{"compound": "YInOSe₂", "space_group": "P4/nmm", "method": "TPSS", "remark": "doubtful: it includes the strain energy of another functional's geometry", "formation energy from the elements [eV/atom]": -1.85}
{"compound": "GaAl₂N₃ (gallium aluminum nitride)", "space_group": "P-3m1", "method": "DD-r2SCANH", "theoretical band gap [eV]": 4.88, "measured": "GaAl2N3 (alloy, P63mc): band gap = 4.87 eV (film, optical transmittance and reflectance)"}
{"compound": "CuGaC4P4", "space_group": "P-43m", "method": "DFT-PBEsol", "hole effective mass mh* harmonically averaged over directions [m₀]": 1.256, "C11 [GPa]": 37.53, "C12 [GPa]": 37.52, "C44 [GPa]": -0.23, "highest zone-center phonon frequency of the computed cell [cm⁻¹]": 1410}
{"compound": "CdZnAl₃InO₈", "space_group": "Cm", "method": "DFT-r2SCAN", "highest zone-center phonon frequency of the computed cell [cm⁻¹]": 784.4, "enthalpy of mixing ΔH_mix from the R3m end members CdZnIn₄O₈ and CdZnAl₄O₈ [meV per atom]": 54.85}